- ordered Ga0.5Al0.5N (R-3m, no. 166): GLLB-SC calculated band-gap energy 4.3 eV
- AgAl3Co (P3m1, no. 156): PBE calculated band-gap energy 0.0 eV
- rorisite (CaFCl) (P4/nmm), at 2 GPa: GW (G0W0@PBEsol) calculated band-gap energy 8.8 eV
- B2 AlCo (Pm-3m, no. 221), +1.5% biaxial strain in the (111) plane: LDA calculated band-gap energy 0.0 eV; vs measured: unstrained AlCo (Pm-3m): band gap = 0 eV (metallic, no gap)
- CaMg2Sb2 (C2/m): WC calculated band-gap energy 0.7 eV
- AlN, -0.5% biaxial strain in the (0001) plane: HSE06@PBE calculated band-gap energy 5.6 eV; vs measured: unstrained AlN (hexagonal, P63mc): band gap = 6.0 eV
- Föppl-structure LiO, -3% biaxial strain in the (11-20) plane: HSE06@PBE calculated band-gap energy 4.6 eV; vs measured: unstrained LiO (P63/mmc): optical gap = 3.0 eV (powder, 295 K, UV/Vis diffuse reflectance)
- Al3Pt2 (P-3m1, no. 164), at 5 GPa: PBE calculated band-gap energy 0.0 eV